Relaxed structures from a DFT study of interstitial P in PbSe (Fm-3m)

They can include metastable forms and reference structures, such as a clean host or a free molecule. Learned potentials proposed many of the starting structures, and made any amorphous part.

A periodic cell (PPb27Se27, charge -3), relaxed in r2SCAN+rVV10:
55
Lattice="9.2109 0 -9.2109 0 9.2109 -9.2109 9.2109 9.2109 0" pbc="T T T"
Se 12.041 12.106 -15.611
Se 15.598 15.581 -15.616
Se 9.235 9.188 -15.356
Pb 15.402 12.435 -15.385
Pb 12.289 9.228 -15.347
P 13.803 13.84 -13.792
Se 9.26 6.098 -12.29
Se 6.112 9.205 -12.312
Pb 9.215 9.201 -12.297
Pb 15.351 9.219 -12.286
Se 12.256 9.264 -12.262
Se 9.112 12.229 -12.285
Pb 6.204 6.096 -12.227
Pb 12.215 12.414 -12.204
Se 15.612 12.093 -12.044
Se 12.004 15.583 -12.024
Se 12.279 6.11 -9.269
Se 6.136 12.236 -9.306
Pb 6.16 3.044 -9.163
Se 9.209 3.009 -9.209
Se 6.128 6.104 -9.177
Pb 9.216 6.105 -9.207
Se 3.066 9.188 -9.193
Pb 6.126 9.208 -9.208
Se 9.21 9.172 -9.213
Pb 12.296 9.203 -9.213
Se 15.352 9.187 -9.238
Pb 9.211 12.256 -9.201
Se 9.204 15.301 -9.21
Pb 9.21 18.39 -9.209
Pb 3.057 6.14 -9.135
Se 12.284 12.236 -9.105
Pb 9.165 3.046 -6.155
Pb 0.075 6.139 -6.153
Pb 12.244 6.103 -6.187
Se 6.165 9.266 -6.168
Pb 6.131 0.061 -6.137
Pb 3.098 3.085 -6.114
Se 6.136 3.11 -6.138
Se 3.098 6.143 -6.116
Se 9.166 6.109 -6.137
Pb 6.131 6.169 -6.13
Pb 9.211 9.209 -6.126
Se 12.305 9.226 -6.122
Se 9.317 12.236 -6.142
Pb 3.083 0.054 -3.078
Pb 0.061 3.041 -3.052
Se 3.087 3.105 -3.087
Pb 6.125 3.077 -3.087
Se 6.098 6.128 -3.117
Pb 9.13 6.135 -3.054
Pb 3.084 6.162 -3.085
Se 9.186 9.183 -3.067
Pb 3.055 3.042 -0.057
Pb 6.155 6.139 -0.078

A periodic cell (PPb27Se27, charge -1), relaxed in r2SCAN+rVV10:
55
Lattice="9.2109 0 -9.2109 0 9.2109 -9.2109 9.2109 9.2109 0" pbc="T T T"
P 12.957 12.921 -16.034
Se 15.458 15.406 -15.355
Pb 18.391 15.351 -15.379
Se 9.198 9.149 -15.292
Se 11.646 11.729 -14.728
Pb 15.308 15.347 -12.366
Pb 12.23 6.151 -12.309
Se 6.162 9.206 -12.263
Pb 9.184 9.215 -12.318
Pb 15.285 9.204 -12.32
Se 15.328 12.29 -12.305
Se 12.31 15.382 -12.257
Se 9.213 6.147 -12.216
Se 12.294 9.196 -12.184
Se 9.169 12.275 -12.175
Pb 12.294 12.336 -12.011
Se 12.351 6.237 -9.258
Pb 6.137 9.202 -9.273
Se 6.265 12.303 -9.282
Pb 9.193 6.131 -9.243
Se 6.209 6.165 -9.218
Se 3.13 9.205 -9.185
Pb 12.259 9.195 -9.233
Se 15.423 9.213 -9.21
Pb 18.395 9.2 -9.212
Pb 9.195 12.269 -9.221
Pb 15.343 12.268 -9.238
Pb 12.261 15.328 -9.233
Se 9.274 15.376 -9.173
Se 9.286 3.082 -9.114
Se 9.259 9.2 -9.149
Se 12.379 12.316 -9.086
Pb 3.109 8.995 -6.251
Se 6.011 3.062 -6.166
Pb 8.918 3.098 -6.174
Pb 6.073 6.098 -6.21
Pb 12.148 6.22 -6.163
Pb 15.32 9.176 -6.189
Pb 6.278 12.23 -6.167
Se 3.108 6.084 -6.123
Se 9.175 6.134 -6.087
Se 6.172 9.172 -6.118
Pb 9.194 9.218 -6.148
Se 12.318 9.273 -6.081
Pb 12.244 12.245 -6.12
Se 9.316 12.271 -6.05
Se 3.058 3.103 -3.167
Pb 6.104 3.069 -3.096
Pb 9.15 6.13 -3.082
Se 6.163 6.158 -3.06
Pb 12.235 9.235 -3.13
Pb 9.201 12.277 -3.096
Se 9.224 9.205 -3.009
Pb 3.041 3.029 -0.145
Pb 6.104 6.126 -0.043

A periodic cell (PPb27Se27, charge +1), relaxed in r2SCAN+rVV10 with forces of up to 0.14 eV/Å left:
55
Lattice="9.2109 0 -9.2109 0 9.2109 -9.2109 9.2109 9.2109 0" pbc="T T T"
P 12.983 11.516 -16.052
Pb 18.332 15.326 -15.399
Pb 12.166 9.032 -15.273
Pb 6.154 9.215 -15.34
Se 9.283 9.251 -15.334
Se 15.307 15.347 -15.316
Se 11.852 12.906 -14.839
Se 9.241 6.164 -12.268
Se 6.151 9.223 -12.255
Pb 9.154 9.21 -12.264
Se 12.308 9.238 -12.339
Se 15.324 12.284 -12.253
Pb 18.388 12.284 -12.286
Pb 15.297 15.35 -12.28
Pb 12.253 18.361 -12.253
Pb 6.167 12.275 -12.25
Se 9.198 12.304 -12.234
Se 12.298 15.376 -12.235
Pb 12.291 12.251 -12.024
Pb 9.136 6.134 -9.263
Se 3.088 9.146 -9.314
Pb 12.241 9.197 -9.257
Pb 9.136 12.258 -9.266
Pb 12.227 15.358 -9.291
Se 9.241 3.072 -9.167
Se 6.153 6.129 -9.173
Pb 6.101 9.194 -9.201
Se 9.236 9.213 -9.191
Se 15.364 9.204 -9.175
Se 6.194 12.276 -9.211
Pb 15.307 12.252 -9.179
Se 9.227 15.351 -9.177
Se 12.301 6.101 -9.148
Se 12.318 12.274 -9.096
Pb 9.003 3.067 -6.189
Pb 6.157 6.159 -6.157
Pb 12.264 6.473 -6.247
Pb 9.165 9.177 -6.154
Se 12.382 9.406 -6.213
Pb 3.041 3.147 -6.115
Se 6.068 3.09 -6.105
Se 3.098 6.137 -6.117
Se 9.219 6.196 -6.121
Se 6.271 9.171 -6.108
Pb 6.312 12.268 -6.082
Se 9.313 12.287 -6.102
Se 3.059 3.053 -3.155
Pb 3.033 6.11 -3.079
Pb 9.162 6.119 -3.108
Pb 6.163 9.184 -3.074
Se 6.153 6.144 -3.031
Se 9.227 9.24 -3.047
Pb 2.988 3.029 -0.19
Pb 9.176 9.187 -0.054
Pb 6.111 6.123 -0.038

A periodic cell (PPb27Se27, charge +1, atomic moments summing to 1.3 μB), relaxed in r2SCAN+rVV10 with forces of up to 0.12 eV/Å left:
55
Lattice="9.2109 0 -9.2109 0 9.2109 -9.2109 9.2109 9.2109 0" pbc="T T T"
P 13.112 11.572 -16.174
Pb 6.157 9.217 -15.36
Se 9.25 9.205 -15.38
Se 15.346 15.302 -15.356
Se 11.846 12.797 -14.923
Se 9.242 6.121 -12.309
Pb 6.162 6.158 -12.259
Se 6.166 9.19 -12.294
Pb 9.209 9.183 -12.286
Se 12.315 9.212 -12.32
Se 9.23 12.269 -12.302
Se 15.368 12.26 -12.291
Pb 9.241 15.334 -12.323
Se 12.31 15.354 -12.277
Pb 12.298 18.377 -12.274
Pb 6.213 12.27 -12.245
Pb 12.342 12.248 -12.069
Se 3.055 9.119 -9.282
Se 6.197 12.259 -9.277
Pb 9.166 12.255 -9.291
Pb 12.272 15.367 -9.28
Se 9.215 3.045 -9.223
Se 6.149 6.109 -9.219
Pb 9.178 6.145 -9.244
Se 12.289 6.088 -9.205
Pb 6.127 9.2 -9.212
Se 9.223 9.183 -9.232
Pb 12.27 9.21 -9.243
Se 15.345 9.183 -9.212
Pb 15.333 12.262 -9.197
Pb 6.157 15.331 -9.243
Se 9.223 15.328 -9.228
Se 12.3 12.238 -9.145
Se 6.074 3.033 -6.163
Pb 8.993 3.024 -6.214
Pb 3.095 3.114 -6.167
Se 9.211 6.138 -6.163
Pb 12.351 6.419 -6.219
Pb 9.192 9.157 -6.168
Se 12.315 9.341 -6.176
Se 9.304 12.265 -6.166
Pb 9.223 15.35 -6.174
Se 3.078 6.117 -6.147
Pb 6.201 6.163 -6.148
Pb 3.032 9.041 -6.117
Se 6.217 9.124 -6.129
Pb 6.406 12.329 -6.032
Se 3.1 3.061 -3.166
Pb 3.096 6.147 -3.095
Se 6.165 6.123 -3.082
Pb 6.183 9.172 -3.07
Se 9.239 9.204 -3.098
Pb 9.248 12.267 -3.105
Pb 2.962 3.11 -0.262
Pb 9.192 9.167 -0.055

A periodic cell (PPb27Se27, charge +3), relaxed in r2SCAN+rVV10 with forces of up to 0.20 eV/Å left:
55
Lattice="9.2109 0 -9.2109 0 9.2109 -9.2109 9.2109 9.2109 0" pbc="T T T"
Se 15.522 15.076 -15.521
Se 9.213 9.196 -15.351
Pb 9.197 12.241 -15.369
Pb 15.399 18.348 -15.395
Se 12.589 12.611 -15.093
P 13.872 14.145 -13.853
Se 15.09 12.587 -12.586
Se 9.194 6.116 -12.286
Se 12.253 9.105 -12.273
Pb 9.214 9.211 -12.267
Se 6.094 9.335 -12.324
Se 9.094 12.249 -12.308
Pb 9.178 15.353 -12.242
Pb 12.236 18.346 -12.225
Se 12.097 15.156 -12.104
Pb 6.377 6.455 -12.033
Pb 12.03 12.081 -12.014
Se 6.108 12.249 -9.337
Pb 6.176 3.03 -9.175
Se 9.188 3.041 -9.22
Pb 3.037 6.146 -9.174
Se 6.12 6.108 -9.227
Pb 9.201 6.132 -9.206
Se 12.263 6.118 -9.2
Se 3.06 9.206 -9.2
Pb 6.139 9.199 -9.219
Se 9.19 9.197 -9.217
Pb 12.28 9.219 -9.196
Se 15.325 9.197 -9.237
Pb 9.23 12.269 -9.204
Se 9.188 15.319 -9.203
Pb 9.211 18.396 -9.203
Se 12.277 12.257 -9.087
Pb 12.036 6.458 -6.366
Pb 6.434 12.012 -6.41
Se 6.253 2.955 -6.254
Se 6.149 9.069 -6.163
Pb 3.087 3.094 -6.124
Pb 0.07 6.134 -6.145
Pb 6.146 6.12 -6.139
Se 9.218 6.111 -6.142
Se 3.113 6.246 -6.088
Pb 3.093 9.168 -6.12
Pb 9.235 9.205 -6.132
Se 12.302 9.351 -6.12
Se 9.345 12.249 -6.14
Pb 6.155 3.093 -3.062
Pb 3.074 6.14 -3.069
Se 6.08 6.245 -3.12
Pb 6.129 9.163 -3.077
Se 9.178 9.206 -3.091
Pb 0.048 3.037 -3.026
Se 2.971 2.978 -2.969
Pb 6.149 6.136 -0.064
Pb 3.043 3.037 -0.028

A periodic cell (PPb27Se27, atomic moments summing to 0.6 μB), relaxed in r2SCAN+rVV10 with forces of up to 0.17 eV/Å left:
55
Lattice="9.2109 0 -9.2109 0 9.2109 -9.2109 9.2109 9.2109 0" pbc="T T T"
P 12.98 11.572 -16.056
Pb 12.173 9.086 -15.291
Se 9.246 9.228 -15.324
Se 15.33 15.367 -15.325
Se 11.772 12.871 -14.794
Se 9.229 6.159 -12.251
Se 6.156 9.206 -12.262
Pb 9.158 9.207 -12.274
Se 12.304 9.21 -12.289
Pb 6.15 12.268 -12.262
Se 15.321 12.277 -12.265
Pb 15.283 15.346 -12.295
Pb 12.251 18.382 -12.267
Se 9.178 12.298 -12.213
Se 12.291 15.379 -12.211
Pb 12.288 12.238 -12.029
Se 3.099 9.138 -9.293
Pb 12.234 15.371 -9.27
Se 9.249 3.07 -9.159
Se 6.17 6.134 -9.19
Pb 9.151 6.137 -9.242
Se 12.313 6.132 -9.17
Pb 6.101 9.206 -9.212
Se 9.246 9.205 -9.188
Pb 12.258 9.221 -9.229
Se 15.384 9.195 -9.195
Se 6.227 12.271 -9.248
Pb 9.159 12.268 -9.245
Pb 15.321 12.262 -9.194
Se 9.234 15.361 -9.168
Se 12.334 12.278 -9.104
Pb 12.277 6.419 -6.252
Pb 8.992 3.049 -6.177
Pb 6.138 6.163 -6.172
Pb 9.176 9.19 -6.158
Pb 15.335 9.23 -6.152
Se 12.358 9.347 -6.17
Pb 9.152 15.332 -6.18
Pb 3.059 3.126 -6.127
Se 6.065 3.092 -6.131
Se 3.088 6.132 -6.103
Se 9.2 6.199 -6.105
Se 6.263 9.16 -6.12
Pb 6.292 12.289 -6.1
Se 9.327 12.285 -6.09
Se 3.047 3.048 -3.166
Pb 3.025 6.108 -3.101
Pb 9.172 6.121 -3.113
Pb 6.139 9.19 -3.101
Pb 9.193 12.274 -3.087
Se 6.152 6.144 -3.044
Se 9.219 9.226 -3.033
Pb 3.007 3.061 -0.171
Pb 6.117 6.122 -0.049
Pb 9.19 9.196 -0.039

A periodic cell (PPb27Se27, charge +2, atomic moments summing to 0.6 μB), relaxed in r2SCAN+rVV10 with forces of up to 0.19 eV/Å left:
55
Lattice="9.2109 0 -9.2109 0 9.2109 -9.2109 9.2109 9.2109 0" pbc="T T T"
P 13.032 11.517 -16.08
Pb 18.343 15.359 -15.406
Pb 6.142 9.227 -15.334
Se 9.286 9.256 -15.346
Se 15.307 15.315 -15.304
Se 11.873 12.869 -14.894
Se 9.259 6.146 -12.279
Pb 12.264 6.149 -12.273
Pb 6.114 6.159 -12.261
Pb 9.164 9.204 -12.28
Se 12.316 9.251 -12.347
Se 9.242 12.291 -12.268
Se 6.16 9.226 -12.242
Pb 6.195 12.281 -12.217
Se 15.366 12.282 -12.244
Se 12.314 15.364 -12.246
Pb 12.261 18.375 -12.241
Pb 12.321 12.263 -12.021
Pb 9.125 6.151 -9.268
Se 3.05 9.141 -9.254
Pb 12.22 9.202 -9.267
Pb 9.126 12.269 -9.289
Pb 12.217 15.37 -9.293
Se 9.208 3.066 -9.193
Se 6.137 6.123 -9.158
Pb 6.086 9.201 -9.204
Se 9.218 9.218 -9.199
Se 6.163 12.279 -9.185
Pb 15.301 12.261 -9.179
Se 9.219 15.342 -9.188
Se 12.288 6.072 -9.143
Se 15.331 9.213 -9.149
Se 12.286 12.251 -9.093
Pb 8.977 3.061 -6.208
Pb 12.28 6.483 -6.233
Pb 9.138 9.164 -6.165
Se 12.337 9.4 -6.171
Pb 3.067 3.136 -6.131
Se 6.063 3.068 -6.098
Se 3.073 6.116 -6.094
Pb 6.169 6.172 -6.143
Se 9.222 6.169 -6.131
Pb 2.964 8.993 -6.101
Se 6.217 9.167 -6.085
Se 9.299 12.295 -6.137
Pb 6.376 12.314 -6.026
Se 3.108 3.076 -3.126
Pb 9.18 6.123 -3.117
Pb 6.158 9.178 -3.063
Se 9.249 9.235 -3.068
Pb 9.208 12.285 -3.089
Se 6.163 6.135 -3.026
Pb 2.932 3.068 -0.227
Pb 9.141 9.172 -0.064
Pb 6.11 6.13 -0.029

A periodic cell (PPb27Se27, charge +3), relaxed in r2SCAN+rVV10 with forces of up to 0.20 eV/Å left:
55
Lattice="9.2109 0 -9.2109 0 9.2109 -9.2109 9.2109 9.2109 0" pbc="T T T"
Pb 9.159 6.224 -15.355
Se 9.139 9.241 -15.431
Se 15.272 15.333 -15.412
Pb 15.48 12.366 -15.214
Pb 12.239 15.356 -15.212
Pb 12.221 9.115 -15.121
Se 12.003 12.345 -15.053
Pb 18.208 12.337 -12.485
Pb 12.258 6.316 -12.381
Se 9.107 12.338 -12.368
Pb 6.131 6.23 -12.319
Se 9.131 6.175 -12.349
Se 6.044 9.24 -12.334
Pb 9.163 9.258 -12.312
Se 15.245 12.319 -12.324
Se 12.201 15.418 -12.282
Pb 3.056 9.196 -12.238
Se 12.179 9.266 -12.241
Pb 12.209 12.345 -12.197
P 11.61 3.628 -9.873
Se 6.431 12.346 -9.457
Se 9.419 3.209 -9.364
Se 12.169 5.722 -9.318
Se 6.123 6.115 -9.274
Se 2.952 9.014 -9.305
Pb 6.356 9.122 -9.261
Se 15.308 9.195 -9.275
Se 9.232 9.268 -9.297
Pb 9.278 12.351 -9.267
Se 9.191 15.42 -9.281
Pb 6.136 3.062 -9.187
Pb 9.1 6.315 -9.229
Pb 0.021 9.197 -9.217
Pb 6.265 15.357 -9.239
Pb 3.125 6.147 -9.139
Pb 12.373 9.257 -9.097
Se 12.437 12.166 -9.044
Pb 4.012 11.439 -8.255
Se 6.039 3.081 -6.22
Se 9.141 6.18 -6.223
Se 6.043 9.215 -6.222
Se 12.196 9.195 -6.163
Se 9.14 12.315 -6.232
Pb 6.142 0.025 -6.119
Pb 9.123 3.141 -6.115
Se 2.989 6.116 -6.147
Pb 6.15 6.201 -6.116
Pb 9.203 9.221 -6.115
Pb 12.284 12.268 -6.132
Pb 6.158 3.136 -3.136
Se 6.043 6.178 -3.122
Pb 9.155 6.226 -3.113
Pb 6.157 9.22 -3.064
Se 9.128 9.263 -3.142
Se 2.908 3.216 -2.853

A periodic cell (PPb27Se27, charge +2, atomic moments summing to 0.6 μB), relaxed in r2SCAN+rVV10 with forces of up to 0.18 eV/Å left:
55
Lattice="9.2109 0 -9.2109 0 9.2109 -9.2109 9.2109 9.2109 0" pbc="T T T"
Se 9.109 9.107 -15.463
Se 15.296 15.304 -15.373
Pb 15.325 18.354 -15.387
Se 12.21 12.453 -15.283
P 11.125 11.432 -13.476
Se 15.561 12.246 -12.386
Se 9.308 12.437 -12.38
Pb 6.259 6.198 -12.303
Se 9.262 6.151 -12.345
Pb 9.232 9.087 -12.33
Se 6.202 9.191 -12.32
Pb 6.146 12.253 -12.297
Se 12.322 15.371 -12.261
Pb 12.359 6.163 -12.212
Se 12.406 9.066 -12.174
Pb 3.122 9.221 -12.247
Pb 12.806 12.608 -11.774
Se 9.173 3.046 -9.313
Se 9.194 9.188 -9.294
Se 6.107 12.259 -9.256
Se 9.2 15.306 -9.279
Pb 9.194 18.355 -9.25
Pb 6.195 3.039 -9.175
Se 6.119 6.093 -9.25
Se 12.261 6.093 -9.172
Pb 9.205 6.162 -9.239
Se 3.046 9.196 -9.171
Pb 6.153 9.176 -9.213
Pb 12.29 9.155 -9.179
Se 15.334 9.205 -9.244
Pb 9.184 12.243 -9.199
Pb 3.071 12.256 -9.225
Pb 6.145 15.334 -9.219
Pb 3.06 6.197 -9.112
Se 12.187 12.249 -9.025
Pb 8.963 3.06 -6.403
Se 6.056 3.045 -6.193
Se 9.167 6.069 -6.204
Pb 6.129 6.16 -6.163
Se 6.075 9.189 -6.171
Pb 9.183 9.175 -6.192
Pb 6.175 12.242 -6.183
Se 9.153 12.225 -6.212
Pb 9.145 15.34 -6.221
Pb 3.021 3.063 -6.06
Se 3.02 6.156 -6.104
Pb 12.251 6.268 -6.107
Pb 3.039 9.089 -6.138
Se 12.217 9.265 -6.085
Se 9.284 9.261 -3.15
Pb 0.102 3.066 -3.133
Se 6.195 6.094 -3.105
Pb 9.26 6.259 -3.116
Pb 6.192 9.156 -3.077
Se 3.174 3.032 -2.99

A periodic cell (PPb27Se27, charge +2, atomic moments summing to 0.6 μB), relaxed in r2SCAN+rVV10 with forces of up to 0.21 eV/Å left:
55
Lattice="9.2109 0 -9.2109 0 9.2109 -9.2109 9.2109 9.2109 0" pbc="T T T"
Pb 9.25 12.196 -15.366
Se 12.253 12.174 -15.406
Se 15.581 15.168 -15.44
Se 9.186 9.154 -15.345
P 14.365 14.461 -13.582
Se 15.291 12.591 -12.515
Se 9.304 6.133 -12.312
Se 12.262 9.217 -12.302
Pb 15.308 9.212 -12.308
Pb 9.272 9.295 -12.295
Se 6.084 9.412 -12.336
Se 9.153 12.283 -12.305
Pb 12.143 12.233 -12.241
Pb 9.21 15.396 -12.228
Se 12.119 15.36 -12.129
Pb 6.56 6.655 -11.814
Se 6.086 12.251 -9.326
Se 9.154 3.047 -9.237
Se 12.231 6.091 -9.198
Se 3.05 9.182 -9.228
Se 9.166 9.185 -9.217
Pb 12.227 9.192 -9.219
Se 15.317 9.186 -9.237
Pb 18.386 9.188 -9.213
Pb 6.082 9.251 -9.172
Pb 3.026 12.22 -9.204
Se 12.236 12.229 -9.242
Pb 9.24 12.257 -9.177
Se 9.153 15.325 -9.188
Pb 12.191 15.331 -9.202
Pb 6.126 3.034 -9.139
Se 6.054 6.091 -9.075
Pb 9.231 6.116 -9.135
Pb 6.219 12.025 -6.361
Se 6.118 2.951 -6.221
Pb 12.11 6.091 -6.247
Se 6.132 9.079 -6.155
Se 12.28 9.134 -6.153
Pb 3.016 9.163 -6.185
Pb 9.229 9.179 -6.156
Pb 15.33 9.182 -6.189
Se 9.211 12.201 -6.162
Pb 0.142 6.093 -6.136
Se 3.134 6.059 -6.114
Pb 6.118 6.068 -6.099
Se 9.225 6.072 -6.141
Pb 12.28 12.213 -6.138
Pb 0.099 3.074 -3.053
Se 3.042 3.056 -3.116
Pb 6.153 3.143 -3.069
Pb 3.1 6.149 -3.097
Se 9.157 9.238 -3.076
Pb 12.206 9.195 -3.074
Se 6.11 6.29 -3.041
Pb 6.088 6.133 -0.082

A periodic cell (PPb27Se27, charge +1), relaxed in r2SCAN+rVV10 with forces of up to 0.35 eV/Å left:
55
Lattice="9.2109 0 -9.2109 0 9.2109 -9.2109 9.2109 9.2109 0" pbc="T T T"
Se 12.144 12.113 -15.484
Se 9.157 9.164 -15.389
Pb 9.191 12.198 -15.397
Se 15.449 15.399 -15.398
P 14.197 14.392 -13.353
Se 9.456 6.093 -12.391
Pb 9.292 9.23 -12.311
Se 12.275 9.184 -12.333
Pb 15.383 9.238 -12.252
Se 6.09 9.429 -12.324
Pb 12.181 12.145 -12.303
Se 9.186 12.249 -12.348
Se 15.343 12.491 -12.261
Se 12.261 15.364 -12.165
Pb 6.632 6.597 -11.809
Se 9.15 3.046 -9.279
Se 3.034 9.163 -9.266
Se 9.164 9.19 -9.263
Se 12.227 12.214 -9.281
Se 9.174 15.326 -9.257
Pb 9.224 6.109 -9.21
Se 12.207 6.075 -9.223
Pb 15.335 6.158 -9.212
Pb 12.269 9.179 -9.204
Se 15.308 9.227 -9.227
Pb 3.035 12.194 -9.224
Pb 9.225 12.249 -9.196
Se 6.078 12.266 -9.223
Pb 12.246 15.301 -9.165
Pb 9.203 18.38 -9.233
Pb 6.139 3.076 -9.122
Pb 6.122 9.251 -9.129
Se 6.034 6.113 -8.994
Pb 12.129 6.047 -6.306
Se 9.202 6.079 -6.219
Pb 3.026 9.138 -6.192
Se 12.236 9.104 -6.184
Pb 9.212 9.175 -6.163
Pb 6.115 12.197 -6.221
Se 9.133 12.214 -6.199
Pb 12.266 12.202 -6.159
Pb 9.226 15.301 -6.196
Pb 6.133 0.02 -6.138
Se 6.06 3.067 -6.136
Se 3.068 6.035 -6.144
Pb 6.079 6.118 -6.063
Se 6.086 9.219 -6.144
Pb 3.081 0.015 -3.082
Se 3.064 3.037 -3.143
Pb 0.087 3.057 -3.083
Pb 3.16 6.093 -3.136
Pb 9.197 6.13 -3.11
Se 9.198 9.21 -3.118
Pb 6.17 3.146 -3.04
Se 6.24 6.284 -2.997

A periodic cell (PPb27Se27, charge +1), relaxed in r2SCAN+rVV10 with forces of up to 0.12 eV/Å left:
55
Lattice="9.2109 0 -9.2109 0 9.2109 -9.2109 9.2109 9.2109 0" pbc="T T T"
P 13.431 11.841 -16.508
Se 9.186 9.197 -15.382
Pb 15.342 18.401 -15.358
Se 15.388 15.294 -15.318
Pb 15.637 12.434 -15.109
Se 11.93 12.593 -15.003
Se 9.241 6.093 -12.3
Se 6.164 9.182 -12.27
Pb 9.225 9.159 -12.314
Pb 6.225 12.236 -12.252
Se 9.262 12.261 -12.329
Se 15.363 12.262 -12.253
Se 12.31 15.334 -12.295
Pb 12.29 18.331 -12.285
Pb 6.146 6.19 -12.234
Se 12.31 9.199 -12.247
Pb 12.323 12.213 -12.099
Pb 12.03 3.22 -9.494
Se 3.026 9.071 -9.276
Pb 9.181 12.232 -9.301
Se 6.284 12.26 -9.349
Se 9.189 3.053 -9.221
Se 6.13 6.143 -9.19
Se 12.262 6.07 -9.243
Pb 9.142 6.186 -9.242
Pb 6.093 9.204 -9.176
Se 9.208 9.18 -9.233
Pb 12.271 9.181 -9.22
Se 15.343 9.189 -9.203
Pb 15.31 12.266 -9.174
Pb 6.133 15.311 -9.224
Se 9.196 15.326 -9.226
Pb 12.241 15.358 -9.248
Pb 9.188 18.326 -9.247
Se 12.332 12.183 -9.108
Pb 3.167 9.291 -6.251
Se 6.038 2.993 -6.176
Pb 9.026 2.997 -6.192
Se 9.228 6.124 -6.16
Pb 0.054 6.198 -6.173
Se 3.11 6.234 -6.177
Pb 12.281 6.294 -6.159
Pb 9.203 9.127 -6.164
Se 9.228 12.284 -6.202
Pb 3.068 3.126 -6.142
Pb 6.16 6.167 -6.123
Se 6.205 9.091 -6.098
Se 12.269 9.328 -6.123
Se 3.135 3.073 -3.075
Pb 9.225 6.117 -3.114
Pb 3.081 6.198 -3.143
Pb 6.162 9.115 -3.061
Se 9.231 9.192 -3.089
Pb 9.24 12.22 -3.114
Se 6.167 6.112 -3.049

A periodic cell (PPb27Se27, atomic moments summing to 0.6 μB), relaxed in r2SCAN+rVV10 with forces of up to 0.14 eV/Å left:
55
Lattice="9.2109 0 -9.2109 0 9.2109 -9.2109 9.2109 9.2109 0" pbc="T T T"
Pb 15.505 15.47 -18.14
Se 9.187 9.192 -15.367
Se 12.25 12.256 -15.391
Pb 18.376 15.321 -15.354
Se 15.318 15.361 -15.261
Pb 11.954 6.252 -12.484
Se 9.066 6.149 -12.295
Pb 6.104 6.23 -12.29
Se 12.224 9.187 -12.329
Se 6.083 9.31 -12.265
Pb 9.113 9.259 -12.316
Pb 15.277 9.39 -12.284
Se 9.21 12.274 -12.292
Pb 12.246 12.271 -12.307
Se 15.327 12.372 -12.296
Pb 9.426 15.295 -12.269
Se 12.351 15.284 -12.267
Se 6.071 6.074 -9.321
Pb 12.258 9.168 -9.257
Se 9.181 15.328 -9.261
Pb 12.277 15.343 -9.259
Se 9.201 3.037 -9.223
Pb 9.216 6.116 -9.181
Se 3.059 9.216 -9.243
Pb 6.13 9.246 -9.225
Se 9.206 9.192 -9.225
Se 15.361 9.188 -9.194
Se 6.148 12.178 -9.163
Pb 9.202 12.23 -9.228
Se 12.272 12.239 -9.249
Pb 15.326 12.274 -9.223
Se 12.158 6.115 -9.143
Pb 6.073 6.09 -6.393
Pb 9.165 3.043 -6.152
Se 6.102 3.072 -6.178
Se 3.073 6.126 -6.166
Se 9.179 6.14 -6.158
Pb 12.198 6.114 -6.198
Pb 3.032 9.233 -6.224
Se 6.12 9.232 -6.163
Pb 9.152 9.2 -6.163
Se 12.258 9.2 -6.178
Pb 12.24 12.231 -6.182
Se 9.186 12.266 -6.16
Pb 6.095 0.052 -6.11
Pb 6.103 12.238 -6.15
Se 6.6 6.543 -3.559
Se 2.99 2.965 -3.126
Se 9.195 9.228 -3.091
Pb 12.227 9.239 -3.132
Pb 9.173 12.24 -3.09
Pb 6.038 3.173 -3.003
P 5.152 5.688 -2.123
Pb 3.067 3.085 -0.05
Pb 9.221 9.237 -0.046

A periodic cell (PPb27Se27, atomic moments summing to 0.6 μB), relaxed in r2SCAN+rVV10 with forces of up to 0.15 eV/Å left:
55
Lattice="9.2109 0 -9.2109 0 9.2109 -9.2109 9.2109 9.2109 0" pbc="T T T"
Se 9.117 9.113 -15.478
Se 12.481 12.397 -15.523
Se 15.342 15.355 -15.351
Pb 18.382 15.395 -15.413
Pb 15.335 18.376 -15.36
Pb 12.189 9.33 -15.226
P 10.795 11.887 -13.745
Pb 9.382 9.354 -12.412
Pb 6.239 6.217 -12.309
Se 9.291 6.287 -12.322
Se 6.215 9.204 -12.291
Pb 6.109 12.262 -12.266
Se 15.54 12.292 -12.329
Pb 12.345 6.194 -12.248
Se 12.429 9.114 -12.165
Pb 3.134 9.244 -12.247
Se 12.366 15.387 -12.22
Se 9.047 12.432 -12.09
Pb 12.659 12.492 -11.94
Se 9.222 3.077 -9.307
Pb 9.213 6.213 -9.3
Pb 3.106 12.261 -9.255
Pb 9.226 18.379 -9.254
Se 6.165 6.139 -9.209
Se 12.304 6.153 -9.163
Se 3.083 9.201 -9.165
Pb 6.162 9.202 -9.216
Se 9.226 9.207 -9.246
Pb 12.302 9.179 -9.168
Se 15.364 9.215 -9.217
Se 6.162 12.292 -9.212
Pb 9.215 12.263 -9.154
Pb 15.36 12.267 -9.226
Se 9.234 15.359 -9.243
Pb 3.065 6.213 -9.143
Se 12.252 12.289 -9.06
Pb 8.941 3.2 -6.436
Se 9.191 6.13 -6.187
Pb 6.079 6.208 -6.16
Pb 9.207 9.217 -6.173
Se 9.228 12.238 -6.151
Pb 6.212 12.258 -6.158
Pb 3.024 3.128 -6.059
Se 6.072 3.069 -6.149
Pb 12.255 6.195 -6.126
Se 3.055 6.271 -6.093
Se 6.126 9.2 -6.148
Se 12.267 9.262 -6.104
Pb 0.109 3.143 -3.142
Se 6.217 6.156 -3.07
Pb 9.252 6.218 -3.121
Pb 6.217 9.187 -3.078
Se 9.278 9.28 -3.111
Se 3.118 3.045 -3.045
Pb 6.139 6.144 -0.025
